* cobalt palladium germanide (CoPdGe$_{2}$) (Pmn2$_{1}$, No. 31), +1.5% strain applied along the [100] axis: PBEsol density of states within about 0.2 eV of the Fermi level 0.357 states/eV per atom, energy relative to the unstrained cell 0.442 meV/atom, uniaxial stress, positive in tension 0.799 GPa
* HgGa$_{2}$S$_{4}$ (mercury thiogallate) (Ama2, No. 40), (001) plane strained biaxially by -1.2%: r2SCAN lattice constant a 7.676 Å, lattice constant b 7.713 Å, lattice constant c 10.76 Å, density 4.883 g/cm³, mean distance to the nearest neighbour 2.306 Å, shortest distance from S to its first shell of neighbours 2.217 Å; vs measured: unstrained HgGa2S4 (defect chalcopyrite, I-4): density 5 g/cm³
* CsGaS2-mC16 (C2/c): PBE shortest distance from Ga to its first shell of neighbours 2.325 Å, longest distance from Ga to its first shell of neighbours 2.326 Å
* Sb$_{2}$S$_{2}$Te (I4/mmm, No. 139), 3 GPa: r2SCAN lattice constant a 4.441 Å, lattice constant c 12.35 Å, density 5.934 g/cm³, mean distance to the nearest neighbour 2.820 Å, shortest distance from Te to its first shell of neighbours 3.556 Å, longest distance from Te to its first shell of neighbours 3.803 Å
* gallium indium antimonide (Ga$_{3}$InSb$_{4}$) (P$\bar{4}$3m, No. 215): PBEsol volume 30.1 Å³/atom
* RuNiAl4 (R-3m): MACE-MPA-0 (machine-learned potential) lowest optical phonon at the zone centre (negative if imaginary) 85.99 cm⁻¹
* Ti-Ta-Co compound TiTaCo$_{6}$ (P4/mmm, No. 123), +3.6% axial strain along [100] at fixed cross-section: SCAN density of states within about 0.2 eV of the Fermi level 0.717 states/eV per atom
* T2-V$_{5}$B$_{2}$Si, +2% strain applied along the [110] axis: PBE volume 11.4 Å³/atom; vs measured: unstrained V5B2Si (I4/mcm): volume 11.38 Å³/atom (diffraction)
* rock-salt SrO (Fm-3m): PBE static permittivity 20.3; vs measured: static permittivity 13.1 (rocksalt)
* ZrGeO$_{4}$ (zirconium germanate) (P2/c, No. 13): r2SCAN+D3(BJ)-ATM mean electron mass 1.44 m_e
* pyrite-type magnesium ditelluride (Pa$\bar{3}$, No. 205), (111) plane strained biaxially by +1.5%: PBEsol volume 29.1 Å³/atom; vs measured: unstrained MgTe2 (Pa-3): volume 28.89 Å³/atom (diffraction)
* W-Ag compound W$_{3}$Ag (P2/m, No. 10), (010) plane strained biaxially by +3%: PBEsol density of states within about 0.2 eV of the Fermi level 0.701 states/eV per atom